With r²SCAN+D4, we obtain for Heusler Ru2MnGa (space group Fm-3m) a formation energy from the elements of -0.4 eV per atom.
Calculations on Co2MnSn (space group Fm-3m) with rev-vdW-DF2 yield a formation energy from the elements of -0.1 eV per atom. As measured, it has a formation enthalpy of -62.5 kJ/mol (give or take 0.029, at 298 K, by direct synthesis calorimetry).
With rev-vdW-DF2, we obtain for 3R-CuGaO2 a formation energy from the elements of -1.4 eV per atom.
With LAK, we obtain for mixed-valence perovskite CsAuCl3 a formation energy from the elements of -1.4 eV per atom.
Calculations on beta-CdTeO3 (space group Pnma) with BEEF-vdW yield a formation energy from the elements of -1.1 eV per atom. When CdTeO3 (amorphous) is measured, the formation enthalpy is -618 kJ/mol.
Calculations on Na3MoO4Cl (space group P4/nmm, No. 129) with PBE+D3 yield a formation energy from the elements of -2.1 eV per atom.
Calculations on CeRh3 (space group Pm-3m, No. 221) with vdW-DF3-opt2 yield a formation energy from the elements of -0.6 eV per atom.
Calculations on CaZn2N2 (space group P-3m1, No. 164) with vdW-DF3-opt2 yield a formation energy from the elements of -0.6 eV per atom.
Calculations on half-Heusler ZrCoSb (space group F-43m) with r²SCAN yield a formation energy from the elements of -0.8 eV per atom.
Calculations on CsCuZrS3 (space group Cmcm) with revPBE+D3 yield a formation energy from the elements of -1.3 eV per atom.
Calculations on LaPt (space group Cmcm, No. 63) with rVV10 yield a formation energy from the elements of -1.2 eV per atom. Experiment gives it a formation enthalpy of -199 kJ/mol (298 K, high temperature calorimetry).
Calculations on Mo2S3 (space group P2_1/m, No. 11) with r²SCAN0 yield a formation energy from the elements of -0.8 eV per atom. When it is measured, the formation enthalpy is -407.1 kJ/mol.
Calculations on orthorhombic Cd2SnO4 with r²SCAN+rVV10, corrected for spin-orbit coupling yield a formation energy from the elements of -1.6 eV per atom.
Calculations on CsBa2SnS4Cl (space group P2_1/c, No. 14) with LAK yield a formation energy from the elements of -1.8 eV per atom.
With revPBE+D3, we obtain for HoPt3 (space group Pm-3m, No. 221) a formation energy from the elements of -1.0 eV per atom.
Calculations on InPS4 (space group I-4, No. 82) with PBE yield a formation energy from the elements of -0.4 eV per atom.